First-principles data

Compound; Space group; Case; Method; Remark; Result; observed
Li2Ag4ZnPb; R-3m; -1.2% biaxial strain in the (0001) plane; PET-OMat-S (machine-learned potential); -; mean atomic volume 17.8 Å³/atom; -
B2 NiMn; No. 221; -; GGA-PBE; -; mean atomic volume 12.4 Å³/atom; volume 13.23 Å³/atom (diffraction)
MoSSe; P-6m2; -; HSE03; -; calculated smallest valence-to-conduction band gap at the same k-point 1.137 eV; -
CeMg2Si2-type BaPd₂As₂; -; -; MACE-MPA-0 (machine-learned potential); doubtful: it relaxed to a cell whose proportions differ from the given one's by over 8%; mean atomic volume 22.6 Å³/atom; -
GeTe; -; sheet, -1% biaxial strain in its plane; GGA-PBEsol; -; conduction band minimum below the vacuum level 3.49 eV; -
Mn-Rh-Ni-Pb compound MnRhNiPb; No. 216; -; GGA-PBE; -; mean atomic volume 15.7 Å³/atom; -
Y2Sc3N5; R-3m; -0.75% biaxial strain in the (10-10) plane; GGA-PBEsol; -; "lattice constant c 39.78 Å; ρ 5.177 g/cm³; average nearest-neighbor distance ⟨dNN⟩ 2.284 Å; shortest center-to-vertex distance in the N coordination polyhedron 2.263 Å; maximum distance from N to its first-shell neighbors 2.369 Å; strain perpendicular to the (10-10) plane 0.394 %"; -
ordered Hf₀.₅Ti₀.₅O₂; No. 123; -; GLLB-SC; doubtful; direction-averaged hole mass mh (harmonic mean) 0.760 m_e; -
cobalt nickel silicide (CoNiSi₄); No. 123; +1.5% biaxial strain in the (001) plane, other dimensions held; SevenNet-0 (machine-learned potential); -; "strain energy Es 5.640 meV/atom; half-trace of the in-plane stress tensor (compression negative) 4.498 GPa"; -
zirconium molybdenum nitride (Zr₃Mo₂N₅); No. 166; at 6 GPa; PET-MAD-S 1.6 (machine-learned potential); -; mean atomic volume 11.0 Å³/atom; -
GeSi₅C₆; No. 8; -; GGA-PBEsol; -; mean atomic volume 10.6 Å³/atom; -
rubidium yttrium cadmium nitride (RbYCdN₂); No. 16; -1.2% biaxial strain in the (100) plane; GGA-PBEsol; -; "strain energy Es 2.204 meV/atom; half-trace of the in-plane stress tensor (compression negative) -1.174 GPa"; -
Cs₂Ga₂Br₃Cl₃; No. 42; -; GGA-PBEsol; -; electron band mass 0.28 m_e; -
lanthanum chromium germanide (LaCrGe₃); No. 194; -2% biaxial strain in the (0001) plane; GGA-PBEsol; -; "lattice parameter a 6.004 Å; lattice constant c 5.713 Å; ρ 7.613 g/cm³; average nearest-neighbor distance ⟨dNN⟩ 2.562 Å; shortest center-to-vertex distance in the Cr coordination polyhedron 2.449 Å; maximum distance from Cr to its first-shell neighbors 2.449 Å"; unstrained LaCrGe3 (hexagonal perovskite, P63/mmc): a = 6.169, c = 5.752 Å (5 K, neutron powder diffraction)
alpha-Zn3P2; P42/nmc; -; r²SCAN; -; "lattice parameter a 8.033 Å; lattice constant c 11.32 Å; ρ 4.693 g/cm³; average nearest-neighbor distance ⟨dNN⟩ 2.342 Å"; a = 8.113, c = 11.473 Å (tetragonal), density 4.55 g/cm³ (tetragonal D5_9 type)
zirconium tungsten oxide (ZrWO₅); No. 107; -; PBE0; -; calculated smallest valence-to-conduction band gap at the same k-point 3.508 eV; -
zinc-blende HfC; -; -; PET-OMat-S+D3(BJ) (machine-learned potential); -; mean atomic volume 15.6 Å³/atom; -
chromium silicide (CrSi₂); No. 139; -; GGA-PBE; -; ΔHf -0.37 eV per atom; CrSi2 (hexagonal, P6222): formation enthalpy -100.5 kJ/mol, or -0.3472 eV/atom (298 K)
w-BAs; -; -1.2% biaxial strain in the (0001) plane; MACE-MPA-0 (machine-learned potential); -; "strain energy Es 4.267 meV/atom; half-trace of the in-plane stress tensor (compression negative) -4.138 GPa"; -
zinc tin oxide (ZnSn₃O₄); No. 107; +2% uniaxial strain along [001]; HSEsol; doubtful: the k-points may have missed a band edge, or a crossing of bands; calculated smallest valence-to-conduction band gap at the same k-point 2.675 eV; -
InGaSeTe; -; 2D form; GGA-PBEsol; -; average in-plane Young's modulus of the sheet 50.43 N/m; -
CaCu2O2; I41/amd; +2.25% shear strain between [110] and [001]; PBE+D3; -; "strain energy Es 0.631 meV/atom; shearing stress (τ) 0.700 GPa"; -
indium gallium oxide (InGaO₃); No. 8; -; SevenNet-0 (machine-learned potential); -; ΔHf -1.61 eV per atom; -
TiHfCN; No. 123; -; GGA-PBEsol; -; "average DOS within approximately ±0.2 eV of the Fermi level 0.282 states/eV per atom; average Fermi velocity 6.898 10⁵ m/s"; -